formula	symmetry	case	functional	remark	result	experiment
BeZnS2	R3m	-	DFT (PBEsol)	-	compression modulus 86 GPa	-
NbAs	I4_1md, tetragonal	-	DFT (PBEsol)	without LO-TO splitting	highest Γ-point phonon frequency 272 cm⁻¹	highest zone-centre phonon 268.2 cm⁻¹ (non-centrosymmetric body-centred tetragonal (NbAs type), single crystal, 300 K, polarized micro-Raman)
WC-type MoP	-	+1.6% strain along [0001], no Poisson relaxation	DFT (PBEsol)	-	D(E) averaged from about 0.2 eV below to about 0.2 eV above EF 0.384 states/eV per atom; average band velocity magnitude at EF 6.296 10⁵ m/s; direction-averaged Drude plasma frequency 5.522 eV; unscreened plasma energy in the basal plane 5.190 eV; intraband plasma frequency ωp (E ∥ c) 6.131 eV; ρ0λ averaged over transport directions 11.11 10⁻¹⁶ Ω m²	-
Ir2RhPt	I4/mmm	-	DFT (PBE)	-	D(E) averaged from about 0.2 eV below to about 0.2 eV above EF 1.363 states/eV per atom; average band velocity magnitude at EF 4.234 10⁵ m/s	-
hexagonal La2O3	P-3m1	-3.6% uniaxial strain along [0001]	DFT-LDA	-	electron band mass 1.19 m_0	-
B2 CoGa	Pm-3m, cubic	cell parameters taken from CoAl	LAK	-	total magnetic moment per atom 0.25 μB/atom	-
TaNbGe	P3m1, trigonal	-	DFT (PBEsol)	-	compression modulus 168 GPa	-
ordered Ge0.25Si0.75	P3m1, trigonal	-0.5% uniaxial deformation along [0001]	DFT (PBEsol)	-	mean atomic volume 20.5 Å³/atom	-